| formula | symmetry | system | method | calculated minimum direct energy gap [eV] | measured |
|---|---|---|---|---|---|
| (110) chalcopyrite copper indium selenide surface | #122 | 4.1 Å slab | DFT-PBEsol | 1.324 | bulk CuInSe2 (I-42d): band gap = 1.04 eV (298 K) |
| indium monophosphide | - | - | AM05 | 0.657 | band gap = 1.29 eV (zinc-blende) |
| zinc-blende carborundum | - | - | HSE06@PBE | 5.740 | smallest direct gap = 6.0 eV (cubic, 300 K) |
| (001) theta-aluminium oxide surface | - | 10.9 Å slab | DFT-PBEsol | 2.737 | bulk Al2O3 (α, R-3c): band gap = 8.8 eV (300 K) |
| 6H-cadmium diiodide | #164 | nanosheet, 4 layers thick | r2SCAN+rVV10 | 2.752 | CdI2 (P63mc): smallest direct gap = 3.8 eV (at an unstated temperature, by optical reflectivity, on a single crystal) |
| orthorhombic dicadmium stannate | #55 | - | HSE06@PBE | 2.034 | - |
| hexagonal CaGa₂P₂ | #194 | - | DFT-PBE | 0.693 | - |
| rhombohedral Bi₂Te₂Se | #160 | nanosheet, 2 layers thick | PBE+D3(BJ) | 0.593 | bulk Bi2Te2Se (kawazulite, rhombohedral tetradymite-type, R-3m): band gap = 0.28 eV (295 K, infrared transmission) |